Simulation summary

With PBE+U, we obtain for TbV7O12 [No. 12] an average volume per atom of 10.9 Å3/atom.
With r²SCAN+rVV10, we obtain for MnS [I-4m2] a largest local magnetic moment (spin contribution) of 4.238 μB. When MnS (α, Fm-3m) is measured, the ordered moment is 5 μB (for Mn, 4.2 K).
With PET-MAD-S 1.6 (machine-learned potential), we obtain for LiAgH2 [No. 141] (remark: doubtful: it relaxed to a cell whose proportions differ from the given one's by over 8%; without LO-TO splitting) a maximum zone-center phonon frequency (no LO-TO splitting) of 969 cm^-1.
With PET-OMat-S (machine-learned potential), we obtain for elemental ruthenium (Ru) (under biaxial strain of -1.6% in the (10-10) plane) an average volume per atom of 13.5 Å3/atom. Measurements on unstrained Ru (P63/mmc) find a volume of 13.55 Å³/atom (diffraction).
Calculations on KAgFeO2 [No. 66] with PBE+U yield an a-axis length of 9.768 Å, a b-axis lattice constant of 11.39 Å and a unit cell dimension c of 6.134 Å.
Calculations on LaRu2Zn [P63/mmc] with MACE-MPA-0 (machine-learned potential) yield a VRH shear modulus G of 13.93 GPa, a Young's modulus E in the Hill approximation of 40.25 GPa, an elastic constant C11 of 153.4 GPa, an elastic constant C12 of 146.7 GPa, an elastic constant C13 of 83.20 GPa and an elastic constant C33 of 164.9 GPa.
With WC, we obtain for ordered In0.5Ga0.5Sb [No. 156] (under biaxial strain of +2% in the (0001) plane) an average volume per atom of 33.1 Å3/atom.
Calculations on CaSrHf2O6 [No. 38] with DFT-PBEsol yield a heat of formation of -3.43 eV atom⁻¹.